DFT results

Ti3Mo2 in R-3m (+2% biaxial strain in the (0001) plane) was studied in PBEsol (remark: without LO-TO splitting), where its highest-frequency Γ mode without LO–TO splitting equals 248 cm-1.
Within PBEsol, K$_3$P (potassium phosphide) in P6$_3$/mmc (+1.2% biaxial strain in the (0001) plane) (remark: without LO-TO splitting) is found to have a highest-frequency Γ mode without LO–TO splitting of 174 cm-1.
Hf$_2$AlC in R3m was studied in PET-OMAD-S (machine-learned potential) (remark: without LO-TO splitting), where its highest-frequency Γ mode without LO–TO splitting equals 600 cm-1.
MoAs$_2$ (molybdenum diarsenide) in C2/m (+0.8% biaxial strain in the (001) plane) was studied in PBEsol (remark: without LO-TO splitting), where its highest-frequency Γ mode without LO–TO splitting equals 300 cm-1.
RbAgC$_2$ in P4/mmm was studied in PBEsol (remark: without LO-TO splitting), where its highest-frequency Γ mode without LO–TO splitting equals 1976 cm-1. As measured, RbAgC2 (P4/mmm) has a highest zone-centre phonon of 1961 cm⁻¹ (powder, Raman).
In4Co in I4/m (on the lattice of Mg4Co) was studied in r²SCAN (remark: without LO-TO splitting), where its highest-frequency Γ mode without LO–TO splitting equals 207 cm-1.
SrIrGe$_2$ in R$\bar{3}$m (+2.25% biaxial strain in the (0001) plane, other dimensions held) was studied in PBEsol (remark: without LO-TO splitting), where its highest-frequency Γ mode without LO–TO splitting equals 179 cm-1.
Within r²SCAN, Cd2HfO4 in C2/m (+0.75% biaxial strain in the (001) plane) (remark: without LO-TO splitting) is found to have a highest-frequency Γ mode without LO–TO splitting of 678 cm-1.
ordered SrScIn$_{0.75}$Ga$_{0.25}$ in I4mm (-1% uniaxial strain along [110]) was studied in r²SCAN (remark: without LO-TO splitting), where its highest-frequency Γ mode without LO–TO splitting equals 233 cm-1.
Within PET-MAD-S 1.6 (machine-learned potential), Zr2BiSb in R3m (-2.25% uniaxial strain along [0001], other dimensions held) (remark: without LO-TO splitting) is found to have a highest-frequency Γ mode without LO–TO splitting of 217 cm-1.
Within PBEsol, Mg3Zn2Te5 in I-4m2 (remark: without LO-TO splitting) is found to have a highest-frequency Γ mode without LO–TO splitting of 294 cm-1.
Within BEEF-vdW, Li$_2$MgGa in Fm$\bar{3}$m (remark: without LO-TO splitting) is found to have a highest-frequency Γ mode without LO–TO splitting of 430 cm-1.